With r²SCAN+SOC, we obtain for Zr₃C (C2/m, #12) a mean density of states in a window of roughly ±0.4 eV centred on E_F of 0.788 states/eV per atom.
With non-SCC DFTB (tight binding), we obtain for α-quartz SiO2 (P3221) (-2% biaxial strain in the (0001) plane) a volume per atom of 11.8 Å³/atom. In experiments on unstrained SiO2 (P3221), the volume is 12.55 Å³/atom (diffraction).
With AM05, we obtain for Ba₂SrAs₂ (P3̄m1, #164) (under biaxial strain of +1.5% in the (0001) plane) a volume per atom of 36.4 Å³/atom.
With r²SCAN, we obtain for ZrN (zirconium mononitride) (P6̄2m, #189) (remark: without LO-TO splitting) a highest phonon wavenumber at q = 0 (without LO–TO splitting) of 685 cm^-1.